Simulation summary

With GGA-PBEsol, we obtain for NaLaTi2O6 in P4/mmm (using the NaLaZr2O6 cell parameters) a calculated minimum direct band gap of 1.826 eV.
Calculations on LaLuO3 in P3m1 ((0001) biaxial strain, ε_∥ = +3%, ε_⊥ = 0) with HSE03 yield a calculated minimum direct band gap of 5.084 eV. When unstrained LaLuO3 (perovskite, Pnma) is measured, the optical gap is 5.6 eV.
With AM05, we obtain for CO2 in P6222 a calculated minimum direct band gap of 6.115 eV.
With TASK, we obtain for HfTiSn2S8 in C2/m a calculated minimum direct band gap of 0.891 eV.
Calculations on AgTlTe in Pnma (+1.6% (001) biaxial strain) with GGA-PBE yield a calculated minimum direct band gap of 0.691 eV.
Calculations on a 2D slab of ScInSb2S6 with GGA-PBEsol yield a calculated minimum direct band gap of 1.353 eV.
With HSE, we obtain for ordered InP0.6As0.4 in Cm a calculated minimum direct band gap of 1.035 eV. In experiments on InP0.6As0.4 (alloy, F-43m), the band gap is 0.93 eV (film, 4 K, photoluminescence).
With GW (G0W0@PBE), we obtain for B1 LiCl (+2% (110) biaxial strain) a calculated minimum direct band gap of 8.979 eV. Experiment gives unstrained LiCl (Fm-3m) a band gap of 9.4 eV.